First-principles data

1. tetragonal CoCr8 in I4/mmm, no. 139, [100] axis strained uniaxially by +2.4%: SevenNet-l3i5 (machine-learned potential) average volume per atom 11.6 Å³ per atom
2. tetragonal RuW2B2 in P4/mbm, no. 127: PBEsol+DMFT calculated E_g 0.00 eV
3. Re3S3SeTe2 in Cm: rev-vdW-DF2 E_form -0.19 eV per atom
4. trigonal C6H16ClN in P31c, no. 159, pressure: 0.5 GPa: HSE06+D3(BJ) calculated E_g 7.28 eV
5. monoclinic AgAu4Sb in C2/m, no. 12: r2SCAN crystallographic density D_x 14.93 g cm⁻³, nearest-neighbor distance averaged over all atoms 2.902 angstrom, lattice parameter a 4.939 angstrom, cell parameter along the b axis 9.736 angstrom, c 4.881 angstrom, β (conventional cell) 105.4 °
6. Sc4Ir3 in R-3m: SOGGA11 density of electronic states g(E) within roughly 0.2 eV on either side of the Fermi level 0.631 states/eV per atom
7. BaSrZn2Si2 in P-6m2: r2SCAN crystallographic density D_x 4.498 g cm⁻³, nearest-neighbor distance averaged over all atoms 2.792 angstrom, lattice parameter a 4.282 angstrom, c 38.30 angstrom, average of the 3 shortest interatomic distances from the Zn site 2.472 angstrom
8. Rb2LiCrI6 in P-3m1, -0.75% biaxial strain in the (0001) plane: HSE06 calculated E_g 1.88 eV
9. monoclinic Sr2Si3O8 in C2/m, no. 12: mTASK calculated minimum direct band gap 7.374 eV
10. rhombohedral COS in R3m, no. 160: LDA average volume per atom 17.9 Å³ per atom
11. orthorhombic CH4N2Se in Pmc21, no. 26, shear strain of +1.8% between the [100] and [001] directions: EV93 electron effective mass 2.56 mₑ
12. Co4Fe in R-3m: EAM (force field) softest optical mode frequency at q = 0 (negative if unstable) 69.32 cm⁻¹
13. tetragonal Ni3CoFe4 in P4mm, no. 99: MEAM (force field) average volume per atom 11.4 Å³ per atom
14. MoSn2S4Se2 in C2/m: LDA density of electronic states g(E) within roughly 0.2 eV on either side of the Fermi level 0.584 states/eV per atom
15. monoclinic AlLaO3 in P21/m, no. 11: PBEsol average volume per atom 13.9 Å³ per atom; vs observed: AlLaO3 (Pm-3m): volume 11.11 Å³/atom (diffraction)
16. monoclinic C3H6S in P21/c, no. 14: rVV10 lattice parameter a 9.727 angstrom, c 9.974 angstrom, crystallographic density D_x 1.250 g cm⁻³, nearest-neighbor distance averaged over all atoms 1.155 angstrom, β (conventional cell) 102.6 °, minimum first-shell distance around C 1.098 angstrom
17. cubic Mn2O3: OFR2 average volume per atom 10.3 Å³ per atom; vs observed: volume 10.43 Å³/atom (diffraction)
18. tetragonal OsNaCsO4 in I-4, no. 82, [001] axis strained uniaxially by +2%: PET-OMat-S (machine-learned potential) average volume per atom 24.8 Å³ per atom
19. Mg4Bi2O in I4/mmm: SevenNet-0 (machine-learned potential) E_form -0.74 eV per atom
20. hexagonal Kr in P63/mmc, no. 194, pressure: 8 GPa: rev-vdW-DF2 calculated E_g 7.66 eV; vs observed: Kr (solid) at ambient pressure: band gap 11.6 eV (ionization to conduction band bottom)
21. orthorhombic CuPtPO2 in Cmc21, no. 36: MACE-MPA-0 (machine-learned potential) (remark: without LO-TO splitting) ω_max(Γ) 794 cm⁻¹
22. rhombohedral CoBaC2O6 in R-3m, no. 166, AFM, alternating (10-11) planes: HSE12s net magnetization 0.00 Bohr magnetons per atom
23. NaMg2AlSeS3 in Cm: r2SCAN calculated E_g 3.72 eV
24. In4Al3P6Sb in R3m: r²SCAN+rVV10 average volume per atom 24.5 Å³ per atom